| Formula | Space group | Method | Volume [Å^3/atom] | expt. |
|---|---|---|---|---|
| ordered Hf$_{0.5}$Ti$_{0.5}$SnO$_4$ | Imm2 | MACE-MPA-0+D3(BJ) (machine-learned potential) | 12.0 | - |
| InScGaAlO$_6$ | R3 | DFT-LDA | 10.3 | - |
| wurtzite ZnTe | P63mc | MACE-MPA-0 (machine-learned potential) | 29.9 | volume = 27.59 Å³/atom (diffraction) |
| Pb2TeS | P4/mmm | DFT (PBE) | 31.5 | - |
| IrPt$_2$Pd$_2$Ni$_3$Si$_4$ | Pm | DFT (PBE) | 13.4 | - |
| ordered AlAs$_{0.75}$P$_{0.25}$ | P$\bar{4}$3m | PBEsol+D3(BJ) | 21.7 | - |
| HfTaC$_2$ | P$\bar{4}$m2 | PET-MAD-S 1.6 (machine-learned potential) | 14.8 | - |
| ordered Hf$_{0.5}$Zr$_{0.5}$O$_2$ | Cmmm | MACE-MPA-0 (machine-learned potential) | 13.0 | - |
| ordered Sc$_{0.5}$Al$_{0.5}$N | Pmmn | PET-OMAD-S (machine-learned potential) | 9.8 | - |
| ordered NbAs$_{0.5}$P$_{0.5}$ | Imm2 | CHGNet 0.3.0 (machine-learned potential) | 17.0 | - |
| MoAl$_{12}$ | Im$\bar{3}$ | DFT (PBE) | 16.8 | - |
| ordered Al$_{0.25}$In$_{0.25}$Ga$_{0.5}$P$_{0.75}$As$_{0.25}$ | Pm | DFT (PBEsol) | 22.1 | - |
| Ca$_2$GaSb | Amm2 | DFT (PBEsol) | 27.0 | - |
| TiSn$_3$S$_8$ | R$\bar{3}$m | PET-OMat-S (machine-learned potential) | 23.4 | - |
| Na$_6$AuAgO$_4$ | Cmmm | DFT (PBE) | 18.6 | - |
| ordered Cs$_{0.25}$K$_{0.75}$F | Pm$\bar{3}$m | PET-MAD-S 1.6 (machine-learned potential) | 21.4 | - |
| Mn$_2$BiSbSe$_4$I$_2$ | Cm | DFT-LDA | 25.6 | - |
| cubic PdS$_2$ | - | DFT (PBE) | 17.7 | PdS2 (Pbca): volume = 18.99 Å³/atom (diffraction) |
| ScY$_2$AlO$_6$ | P$\bar{6}$m2 | r2SCAN+D3(BJ) | 12.6 | - |
| LuAuGe | P6$_3$mc | DFT-LDA | 19.0 | volume = 19.68 Å³/atom (diffraction) |
| Hf$_2$TiC$_3$ | Immm | DFT (PBEsol) | 11.5 | - |
| ordered Cs$_{0.25}$K$_{0.75}$Cl$_{0.5}$I$_{0.5}$ | I4/mmm | r2SCAN meta-GGA | 42.0 | - |
| BaTiS3 | Pm-3m | r2SCAN meta-GGA | 22.4 | BaTiS3 (P63/mmc): volume = 22.92 Å³/atom (diffraction) |
| CaMg2CdN2I2 | Cmm2 | PET-OMat-S (machine-learned potential) | 25.4 | - |